First-principles data

At the rigid-ion Morse (force field) level, beta-quartz silica (-1% isotropic strain within the (10-10) plane) shows a strain energy of 1.865 meV per atom and an average in-plane stress (tensile positive) of -2.169 GPa.
According to revTPSS, GaVO4 in Cmmm has an effective mass of electrons of 0.73 m0.
At the r2SCAN+D3(BJ) level, CsKGe2Br6 in Pm (-1% uniaxial strain along [100]) shows an effective mass of electrons of 0.56 m0.
Experiment gives Co (Fm-3m) a volume of 11.13 Å³/atom (291 K, diffraction). At the PBE+rVV10L level, Co in Fm-3m shows a V/N of 10.7 Å^3/atom.